Simulation summary

| compound | space group | system | theory | volume per atom [Å^3/atom] | expt. |
|---|---|---|---|---|---|
| Cd2Ti4N3 | P63mc | - | DFT (r2SCAN) | 13 | - |
| NbTa$_2$Sn$_3$Se$_6$ | P6$_3$ | - | r2SCAN+rVV10 | 23 | - |
| Ta2NiOs2Rh | Pmma | - | DFT (PBEsol) | 14 | - |
| VUAgO$_6$ | P2$_1$/c | - | DFT (r2SCAN) | 15 | volume 14.01 Å³/atom (diffraction) |
| Ba4Sr2Mg2MnTiMo2O18 | Immm | - | r2SCAN+U | 13 | - |
| MoTe2 | P-62c | - | DFT (r2SCAN) | 29 | MoTe2 (P63/mmc): volume 24.96 Å³/atom (diffraction) |
| Pb$_2$MoO$_8$S | I$\bar{4}$ | - | r2SCAN+rVV10 | 14 | - |
| AgSr$_2$LiTe$_2$F$_2$ | P$\bar{4}$m2 | - | hybrid DFT (HSE06) | 23 | - |
| Zn$_8$Pd$_{24}$RhY$_6$Ba$_6$ | R3m | - | DFT (r2SCAN) | 20 | - |
| Au$_6$Pd$_{17}$Ti$_3$Mg$_2$ | P4/mmm | - | DFT (r2SCAN) | 15 | - |
| Ga$_2$Pd | Im$\bar{3}$m | - | DFT (r2SCAN) | 17 | - |
| Zr$_3$Sb | P4$_2$/n | - | DFT (PBEsol) | 22 | - |
| Pt (platinum) | - | spin polarisation off | DFT (r2SCAN) | 15 | Pt (Fm-3m): volume 15.08 Å³/atom (diffraction) |
| Al$_2$MgSe$_4$ | R$\bar{3}$m | - | HSE06+D3 | 23 | - |
| Sr2ScV2O9 | P21/m | - | DFT (r2SCAN) | 14 | - |
| CaK$_4$I$_6$ | R$\bar{3}$c | - | DFT (r2SCAN) | 43 | - |
| Zn$_{16}$Mg$_2$P$_6$Se$_9$ | F222 | - | r2SCAN+rVV10 | 21 | - |
| Ho$_{14}$Si$_3$As$_{13}$ | P$\bar{3}$m1 | - | DFT (r2SCAN) | 23 | - |
| spinel V$_2$MnO$_4$ | - | - | SCAN | 11 | volume 11.04 Å³/atom (diffraction) |
| Ru$_3$Pr$_2$Ge$_5$ | P4/mnc | - | DFT (r2SCAN) | 18 | volume 17.77 Å³/atom (298 K, diffraction) |
| InAs (indium monoarsenide) | Pbam | - | DFT (r2SCAN) | 29 | InAs (F-43m): volume 27.79 Å³/atom (diffraction) |
| WCu$_2$O$_4$ | P$\bar{1}$ | - | r2SCAN+U+rVV10 | 12 | WCu2O4 (P1): volume 12.58 Å³/atom (diffraction) |
| Rh$_2$Mg$_3$Sr | P6/mmm | - | DFT (r2SCAN) | 21 | - |
| ordered Cs$_{0.5}$Li$_{1.5}$Si$_2$O$_5$ | C2/m | - | r2SCAN+rVV10 | 14 | - |
| CuMoO$_4$ (cupric molybdate) | P2$_1$/m | - | r2SCAN+rVV10 | 13 | CuMoO4 (P-1): volume 11.13 Å³/atom (diffraction) |
| ordered LiPt$_2$Ge$_{0.5}$Si$_{0.5}$ | P4/mmm | - | r2SCAN+rVV10 | 13 | - |
| ordered In$_{0.5}$Ga$_{0.25}$Al$_{0.25}$As | I$\bar{4}$ | - | r2SCAN+rVV10 | 25 | - |
| Co2TaAl | Fm-3m | - | DFT (r2SCAN) | 13 | - |
| Ac$_4$PoTe$_5$ | Pmc2$_1$ | - | r2SCAN+rVV10 | 38 | - |
| TaZnCu$_{15}$Y$_7$O$_{32}$ | P1 | - | r2SCAN+U | 11 | - |
| WSc$_4$Sr$_2$Ba$_3$O$_{13}$ | P4/mmm | - | DFT (r2SCAN) | 14 | - |
| AcBO$_3$ | P2$_1$/m | - | DFT (r2SCAN) | 14 | - |